TASK run on In₄NPSb₂ in P3m1, #156, constrained to the In₄NPAs₂ lattice finished: density of electronic states g(E) within roughly 0.2 eV on either side of the Fermi level = 0.094 states/eV per atom
HSE06 hybrid DFT run on Ga₃AlBN₅ in R3m, #160 finished: calculated bandgap = 3.79 eV
GFN1-xTB (tight binding) run on Mo₂HfPtSe₈ in P2/m, #10, at p = 2 GPa (remark: doubtful: it relaxed to a cell whose proportions differ from the given one's by over 8%) finished: volume = 20.3 A^3/atom
rev-vdW-DF2 run on HfNb₂Si₃Ge₃ in C2, #5 (remark: doubtful: it includes the strain energy of another functional's geometry) finished: enthalpy of formation = -0.45 eV per atom
r2SCAN meta-GGA run on MgIn2GeN4 in Pmm2 (remark: doubtful: the gap is so narrow that the bands may be crossed or inverted) finished: calculated E_g (direct) = 0.415 eV
DFT-LDA run on Pd₄In in Imma, #74 finished: density of electronic states g(E) within roughly 0.2 eV on either side of the Fermi level = 0.767 states/eV per atom
MS2 run on SrCuSeF in P4/nmm, #129, ε_biax = +1.5% in the (001) plane finished: calculated bandgap = 1.49 eV; vs lab value: SrCuSeF (P4/nmm): band gap 2.8 eV (film, UV-vis-NIR optical transmission)
r2SCAN meta-GGA run on D022 VPt₃, AFM stacking of FM (101) layers (remark: doubtful: it includes the strain energy of another functional's geometry) finished: energy relative to the solution obtained from ferromagnetic initial spins = 64.42 meV per V atom
optPBE-vdW run on Y3Zn2In3 in P-62m finished: calculated bandgap = 0.00 eV
r2SCAN meta-GGA run on Co₃AuSn₂ in P3̄m1, #164, magnetic ordering: ferromagnetic (remark: doubtful: it includes the strain energy of another functional's geometry) finished: enthalpy of formation = 0.20 eV per atom
PET-OMAD-S (machine-learned potential) run on Ca₂Pd₃AgGa₄ in P4̄m2, #115, ε_biax = +0.5% in the (001) plane finished: strain energy E_s = 0.135 meV per atom, ⟨σ_∥⟩ (tension positive) = 0.227 GPa
DFT (PBEsol) run on Y₃Co₂Sn₄ in P6̄, #174 finished: enthalpy of formation = -0.61 eV per atom
r2SCAN+D3(BJ) run on ZrTiVS₆ in Cm, #8 finished: enthalpy of formation = -1.47 eV per atom
r2SCAN meta-GGA run on WRuIr₂O₈ in Cmm2, #35 finished: density of electronic states g(E) within roughly 0.4 eV on either side of the Fermi level = 0.445 states/eV per atom
optB88-vdW run on CsNbN₂ in Fd3̄m, #227 finished: volume = 22.3 A^3/atom
PET-MAD-S 1.6 (machine-learned potential) run on BaLaAgSe₃ in P2₁/m, #11 finished: enthalpy of formation = -1.86 eV per atom
DFT (PBEsol) run on Co6HfTaTiSi6 in Fmm2 finished: volume = 12.6 A^3/atom
DFT (PBEsol) run on Rh₄Ga₃Ge in R3, #146 finished: volume = 13.9 A^3/atom
HSE06 hybrid DFT run on NbP₂ in C2/m, #12, ε_biax = -1% in the (010) plane finished: volume = 15.5 A^3/atom
r2SCAN+D3(BJ)-ATM run on C4H11NO2S in Pmn21, +2.25% shear strain between [100] and [001] finished: calculated bandgap = 6.69 eV
r2SCAN meta-GGA run on AlBAs2 in R3m finished: Θ_D (elastic) = 481.5 K
MACE-MPA-0 (machine-learned potential) run on MnRhBi₃ in Cmmm, #65 finished: enthalpy of formation = -0.12 eV per atom
GW (G₀W₀@r2SCAN) run on BiS₂ in C2/m, #12, ε_[001] = -1.6%, uniaxial finished: calculated E_g (direct) = 1.776 eV
LAK run on Y₃PtCd₂ in P3̄m1, #164 (remark: doubtful: it includes the strain energy of another functional's geometry) finished: enthalpy of formation = -0.63 eV per atom